Calculated properties

crystal, space group, system, theory, remark, result, observed
monoclinic Pt1 Se4 Ti1, P2/m, -, vdW-DF-C09, doubtful, density of states within about 0.2 eV of the Fermi energy 0.251 states/eV per atom, -
Mo2 S1 Se3, -, two-dimensional structure, DFT-PBEsol, -, unit-cell edge length a 3.234 Å; cell parameter along the b axis 5.598 Å; average nearest-neighbor distance 2.452 Å; geometric thickness (center to center of the outermost atoms) 3.378 Å; shortest S–neighbor distance in the first coordination shell 2.389 Å; distance from S to its farthest first-shell neighbor 2.395 Å, -
monoclinic Co2 Li3 O6 V1, C2/m, -1% uniaxial deformation along [010], DFT-PBEsol, -, V/N 8 Å^3/atom, -
orthorhombic Ga2 S1 Se1, Pmn2₁, -, DFT-PBEsol, doubtful, V/N 24 Å^3/atom, -
orthorhombic B1 In1 P1 Sb1, Pmm2, -, PET-MAD-S 1.6 (machine-learned potential), -, formation energy per atom 0.1 eV/atom, -
ZrPt2NiSi4, Pm, +2.4% uniaxial strain along [001], PET-OMat-S (machine-learned potential), -, strain energy per atom 2.378 meV/atom; uniaxial normal stress (compression negative) 1.927 GPa, -
rhombohedral C5 Si4 Ti1, R3m, under biaxial strain of -1.2% in the (112̄0) plane, GFN1-xTB (tight binding), -, theoretical E_g (direct) 0.899 eV, -
tetragonal BaTiO₃, P4mm, "+1% (100) biaxial strain, out-of-plane dimension fixed", DFT-r2SCAN, -, average nearest-neighbor distance 2.087 Å; shortest O–neighbor distance in the first coordination shell 1.811 Å; distance from O to its farthest first-shell neighbor 2.014 Å, -
chalcopyrite ZnSnP₂, I4̄2d, -, DFT-PBEsol, -, lowest ω_opt(Γ) (< 0 if imaginary) 79.66 cm^-1, -
C15 ZrFe₂, Fd3̄m, -, DFT-PBEsol, -, unit-cell edge length a 6.935 Å; crystallographic density D_x 8.082 g cm⁻³; average nearest-neighbor distance 2.593 Å, "a = 7.074 Å (C15 Laves, polycrystal, X-ray diffraction), density 7.69 g/cm³"
trigonal Cd1 Cu1 O2, P3m1, -, DFT (LDA), -, crystallographic density D_x 6.690 g cm⁻³; average nearest-neighbor distance 1.976 Å; unit-cell edge length a 3.265 Å; lattice parameter c 5.591 Å; average nearest-neighbor distance at the 4-coordinate Cu site 1.944 Å, -
monoclinic Ge1 Hf3 N8 Sn4, Pm, under biaxial strain of +1% in the (100) plane, DFT (LDA), -, "hole eff. mass (directional harmonic avg.) 0.638 m0; strain energy per atom 1.030 meV/atom; average in-plane normal stress (+ tensile, − compressive) 1.192 GPa", -
WN, P63mc, "-3.6% biaxial strain in the (0001) plane, other dimensions held", DFT-PBEsol, without LO-TO splitting, top zone-centre optical mode 816 cm^-1, -
tetragonal Na1 P1 Zn1, P4/nmm, -, DFT-PBEsol, -, Voigt–Reuss–Hill shear modulus 28.53 GPa; modulus of elasticity (Hill average) 71.53 GPa; C11 114.4 GPa; C12 18.21 GPa; C13 24.16 GPa, -
monoclinic Al1 Co1 Nb2 S2, Pm, -, DFT-PBE, -, V/N 15 Å^3/atom, -
rhombohedral Al1 O3 Y1, R3̄c, under biaxial strain of -1% in the (0001) plane, DFT (LDA), -, "strain energy per atom 3.246 meV/atom; average in-plane normal stress (+ tensile, − compressive) -5.419 GPa", -
Ag5CuSn2, Pmm2, +1% uniaxial strain along [010], PW91, -, V/N 19 Å^3/atom, -
rhombohedral Mg3 O5 Zn2, R3̄m, -, r2SCAN+rVV10, -, hole eff. mass (directional harmonic avg.) 1.125 m0, -
monoclinic N3 Nb1 Ti2, C2/m, -, DFT-r2SCAN, -, V/N 10 Å^3/atom, -
orthorhombic Al1 B3 N4, Imm2, 0.5 GPa, GFN1-xTB (tight binding), doubtful: it relaxed to a cell whose proportions differ from the given one's by over 8%, hole eff. mass (directional harmonic avg.) 1.350 m0, -
monoclinic Cd5 Hg1 Se6, Cm, -2.4% uniaxial deformation along [100], DFT-PBEsol, -, strain energy per atom 2.305 meV/atom; uniaxial normal stress (compression negative) -1.004 GPa, -
rocksalt RbBr, Fm3̄m, "+2% (001) biaxial strain, out-of-plane dimension fixed", DFT-PBEsol, -, electron band mass 0.37 m0, -
trigonal Al1 Ga2 In1 O6, P3̄m1, -, DFT-PBE, without LO-TO splitting, top zone-centre optical mode 659 cm^-1, -
monoclinic Pb2 S1 Te1, Cm, -, DFT-PBEsol, -, theoretical E_g (direct) 0.590 eV, -
HfMoN2, P-6m2, "+2% biaxial strain in the (0001) plane, other dimensions held", DFT-r2SCAN, without LO-TO splitting, top zone-centre optical mode 465 cm^-1, -
LaYGeI2, -, "sheet, -0.75% biaxial strain in its plane", HSE06@PBE, doubtful, ionization potential 4.9 eV, -
HfTiO4, Pmn21, at 20 GPa, DFT-PBE, -, V/N 11 Å^3/atom, -
trigonal Pt1 S2, P3̄m1, -, DFT (LDA), -, V/N 17 Å^3/atom, volume 18.26 Å³/atom (diffraction)
cubic Mg₂Ge, -, -, DFT-PBEsol, -, V/N 21 Å^3/atom, -
orthorhombic Ge2 Pd1 Ti1, Pmn2₁, -, DFT-PBEsol, -, distance from Ti to its farthest first-shell neighbor 2.672 Å, -
Bi2 Se1 Te2, -, "two-dimensional structure, in-plane strain: +1.6%, biaxial", DFT-PBEsol, -, theoretical VBM–CBM gap 0.7 eV, -
orthorhombic MgSiN₂, Pna2₁, -, mBJ, -, electron band mass 0.39 m0, -